{"compound": "HgZrN2", "space_group": "R-3m", "method": "WC", "electron effective mass [m₀]": 0.17}
{"compound": "hexagonal FeNiGe", "system": "under biaxial strain of +2.4% in the (11-20) plane, other dimensions fixed", "method": "MACE-MPA-0 (machine-learned potential)", "E(ε) − E(0) [meV atom⁻¹]": 13.06, "mean in-plane stress σ∥ (positive = tensile) [GPa]": 6.621}
{"compound": "rock-salt YS", "space_group": "Fm-3m", "method": "PBE", "atomic volume [Å3/atom]": 21.0, "experimental value": "volume 20.65 Å³/atom (diffraction)"}
{"compound": "PbHg2ZnTe4", "space_group": "Pmm2", "system": "under biaxial strain of +0.5% in the (001) plane", "method": "PBE", "atomic volume [Å3/atom]": 38.1}
{"compound": "AlGa3P4", "space_group": "P-43m", "method": "PBE", "electron effective mass [m₀]": 0.19}
{"compound": "Mg2Zn3O5", "space_group": "Cm", "method": "LDA", "electron effective mass [m₀]": 0.25}
{"compound": "L12 NbZn3", "space_group": "Pm-3m", "method": "PBEsol", "remark": "without LO-TO splitting", "top zone-centre optical mode [cm-1]": 251}
{"compound": "Li2TaNbO6", "space_group": "R3", "system": "under biaxial strain of +2% in the (0001) plane", "method": "PBE", "remark": "doubtful", "electron effective mass [m₀]": 1.41}